crystal  space group  case  method  theoretical band gap Eg [eV]  measured
NaAsS2  P21/c  -  PBE0  2.7  band gap 2.23 eV
cryolite (Na3AlF6)  -  -  OFR2  7.1  -
Fe3Al2Si4  Cmcm, orthorhombic  -  BLYP  0.0  -
antifluorite K2Te  -  -  r2SCAN  2.6  -
Gd(NO3)(OH)2  P21  on the r2SCAN+rVV10 structure  r²SCAN0  6.7  -
chalcopyrite CuAlSe2  I-42d, tetragonal  -  HSE06+D3  2.5  band gap 2.67 eV (direct)
spinel Na2MoO4  -  -  r²SCAN0  7.3  optical gap 4.57 eV (absorption edge from [F(R)hv]^2 plot, UV-Vis diffuse reflectance)
Ni2SiO4  Fd-3m, cubic  -  LAK  2.8  -
Cs2W3O9(TeO3)  P6_3, hexagonal  -  r²SCAN+D3  3.2  -
Li2MoO4  R-3  -  HSE06  6.1  -
KB6  Pm-3m, cubic  -  AM05  0.0  -
PbVO2(SeO3)F  Pbca, orthorhombic  -  SCAN  3.0  PbVO2(SeO3)F (orthorhombic): band gap 2.69 eV